Al2PSb (space group R3m)
functional: PET-MAD-S 1.6 (machine-learned potential)
lowest optical phonon at the zone centre (negative if imaginary): 75.66 cm⁻¹

Li2WCr3O8 (space group Cmc21)
functional: PBE+U
calculated gap between filled and empty bands at the mesh's k-points, which can be wider than the band gap (0 if under 0.1 eV): 2.27 eV

Ca2CuFeO4 (space group P4/mmm), biaxial ε∥ = +1.2%, (001) plane
functional: GGA-PBEsol
net magnetic moment: 0.4 μB/atom

Pb3CdTe4 (space group Imma)
functional: MACE-MPA-0 (machine-learned potential)
volume: 34 Å³/atom

SnGeO2 (space group Cmc21)
functional: r²SCAN
hole mass (harmonic mean over directions): 0.954 m_e

Li2SrTa2O7 (space group I4/mmm)
functional: LAK
calculated smallest direct gap: 3.391 eV
measured: Li2SrTa2O7 (Cmcm): optical gap 3.9 eV (roughly, at an unstated temperature, by diffuse reflectance, on a powder)

ZrWN2 (space group Pmm2)
functional: AM05
density of states within about 0.2 eV of the Fermi level: 0.083 states/eV per atom

CdSnGe2O7 (space group C2)
functional: LAK
hole mass (harmonic mean over directions): 2.394 m_e